Simulation summary

SnAsS3 (C2/m) was studied in TASK, where its computed direct band gap equals 2.195 eV.
Within hybrid DFT (HSE06), BaLuCuS₃ (Cmcm) is found to have a computed direct band gap of 2.357 eV and a median of the optical transition energies of 7.069 eV.
SiC (P3m1) ([11-20], [0001] shear strain component = +2.25%) was studied in DFT (PBEsol), where its computed direct band gap equals 2.674 eV. Experimentally, unstrained SiC (3C, F-43m) has a smallest direct gap of 6.0 eV (298 K).
Within hybrid DFT (HSE06), SnGe3Se3Te (Amm2) (+2% biaxial strain in the (100) plane, other dimensions held) is found to have a computed direct band gap of 0.787 eV, a median of the optical transition energies of 2.341 eV, a ΔE vs. the undeformed cell of 5.883 meV atom⁻¹ and an average in-plane normal stress (+ tensile, − compressive) of 1.898 GPa.
WO₃ (P6₃22) (constrained to the TeO₃ lattice) was studied in r²SCAN50, where its computed direct band gap equals 5.923 eV and its median of the optical transition energies equals 8.954 eV. Experiment gives unstrained WO3 (P21/c) a smallest direct gap of 3.5 eV (direct optical gap, photoelectrochemical).
Within r²SCAN+D3(BJ), ZnAs₂F₁₂ (P-1) (under an applied pressure of 3 GPa) is found to have a computed direct band gap of 5.430 eV.
La2C2As4ClF (Pm) was studied in rMS-RPBEl, where its computed direct band gap equals 1.146 eV.
SiSn (P-3m1) (+1% uniaxial strain parallel to [11-20]) was studied in PBE0 (remark: doubtful), where its computed direct band gap equals 1.422 eV.
Within hybrid DFT (HSE06), Pb₂TaNbO₇ (Amm2) is found to have a computed direct band gap of 3.461 eV.
Mg₄CdS₄Te (I4/m) was studied in SG4, where its computed direct band gap equals 1.466 eV.
Within evGW@r²SCAN, RbReO₄ (I4₁/a) is found to have a computed direct band gap of 8.389 eV.
Within hybrid DFT (HSE06), NaInP (P-1) is found to have a computed direct band gap of 1.440 eV.
Within hybrid DFT (HSE06), Pb4Sn3Te7 (R3m) (-3.6% biaxial strain in the (0001) plane, other dimensions held) is found to have a computed direct band gap of 0.450 eV.
ilmenite-type MgGeO₃ (R-3) (+0.5% uniaxial strain parallel to [0001]) was studied in DD-r²SCANH, where its computed direct band gap equals 7.642 eV. In the lab, unstrained MgGeO3 (Pbca) shows an optical gap of 5.68 eV (polycrystal, 295 K, diffuse reflectance).
tetragonal CaTiO₃ perovskite ([100], [001] shear strain component = +0.75%) was studied in DFT (r2SCAN), where its computed direct band gap equals 2.746 eV. When unstrained CaTiO3 (orthorhombic perovskite, Pnma) is measured, the smallest direct gap is 3.5 eV (Gamma-Gamma, approximate).
Within r²SCAN0, Mg₃Sn₂S₂Te₃ (R3m) is found to have a computed direct band gap of 1.782 eV.
InAlCl₆ (C2) ([100] axis strained by +1.5%, remaining dimensions unchanged) was studied in DD-PBE0, where its computed direct band gap equals 6.687 eV and its median of the optical transition energies equals 12.52 eV.
Within hybrid DFT (HSE06), SrNb₂O₆ (P-31m) ((0001) plane strained biaxially by -0.8%) is found to have a computed direct band gap of 5.443 eV, a ΔE vs. the undeformed cell of 2.038 meV atom⁻¹ and an average in-plane normal stress (+ tensile, − compressive) of -2.651 GPa. Measurements on unstrained SrNb2O6 (P21/c) find a band gap of 4.18 eV (powder, UV-vis diffuse reflectance absorption edge).
Within hybrid DFT (HSE06), MgCdZn₄Se₆ (P3m1) ([1-100] axis strained by -2.25%, remaining dimensions unchanged) is found to have a computed direct band gap of 1.972 eV, a hole effective mass (harmonic mean over directions) of 0.466 m0, a ΔE vs. the undeformed cell of 4.097 meV atom⁻¹ and a σ (uniaxial, tension positive) of -2.098 GPa.
Within DD-r²SCANH, C₂H₈FN₄O₄P (Cc) (-0.8% uniaxial strain parallel to [001]) is found to have a computed direct band gap of 9.313 eV.
C₁₀H₁₀Cl₄N₂Pt (C2/m) (under an applied pressure of 1 GPa) was studied in DFT-LDA, where its computed direct band gap equals 0.641 eV.
Sr₂OPo (P4/nmm) was studied in hybrid DFT (HSE06), where its computed direct band gap equals 2.638 eV.
Within hybrid DFT (HSE06), HgZnSe2 (Cm) is found to have a computed direct band gap of 0.745 eV.
Within hybrid DFT (HSE06), KBaSrO6At (F-43m) is found to have a computed direct band gap of 3.510 eV.